## ordered Mg0.5Cd0.5SnAs2 (I-4, no. 82)
PET-OMat-S (machine-learned potential) results
volume per atom: 29.1 Å³/atom

## ordered GaP0.75As0.25 (P3m1, no. 156), +0.5% biaxial strain in the (11-20) plane
SCAN+rVV10 results
volume per atom: 20.9 Å³/atom

## Ti6Zn2As (P-62m, no. 189)
DFT (PBEsol) results
volume per atom: 15.8 Å³/atom

## Ti3Ru (Immm), -1% biaxial strain in the (001) plane
hybrid DFT (HSE06) results
volume per atom: 15.4 Å³/atom

## ScBiS2 (P1)
rev-vdW-DF2 results
volume per atom: 25.3 Å³/atom

## KSnAs (P3m1, no. 156)
DFT (LDA) results
volume per atom: 29.5 Å³/atom
measured: KSnAs (P63mc): volume = 31.21 Å³/atom (diffraction)

## Sc2NS (R-3m, no. 166)
GAM results
volume per atom: 14.7 Å³/atom

## LiBaBi (P63/mmc, no. 194)
PET-MAD-S 1.6 (machine-learned potential) results
volume per atom: 33.8 Å³/atom

## RbCsO6 (Cmmm)
hybrid DFT (HSE06) results
volume per atom: 20.7 Å³/atom

## In6PSb5 (C222, no. 21)
optPBE-vdW results
volume per atom: 35.1 Å³/atom

## NaS (P-1, no. 2)
DFT (PBEsol) results
volume per atom: 23.8 Å³/atom
measured: NaS (R-3m): volume = 26.23 Å³/atom (diffraction)

## ordered Mg0.4Cd0.6S0.2Se0.8 (R3m, no. 160)
vdW-DF2 results
volume per atom: 29.5 Å³/atom